First-principles data

Calculations on C2Cs2Pt (P-3m1, trigonal) ((10-10)-plane biaxial strain: -2.25%) with r²SCAN yield a lattice constant c of 5.101 Å, a density of 5.590 g/cm³, a mean distance to the nearest neighbour of 2.204 Å, a shortest distance from C to its first shell of neighbours of 1.260 Å and a longest distance from C to its first shell of neighbours of 1.260 Å. Experimentally, unstrained C2Cs2Pt (P-3m1) has a = 5.63, c = 5.229 Å (diffraction).

With LDA (VWN), we obtain for O3-NaCoO2 (R-3m) (at 10 GPa) a computed smallest direct gap of 0.856 eV.

With PBE+D3(BJ), we obtain for GaInNSb (Pmm2, orthorhombic) (remark: without LO-TO splitting) a highest zone-center phonon of 530 cm-1.

Calculations on Se4TeZn5 (I-4m2, tetragonal) ((100)-plane biaxial strain: -2%) with Stillinger-Weber (force field) yield a volume of 23.4 Å³/atom.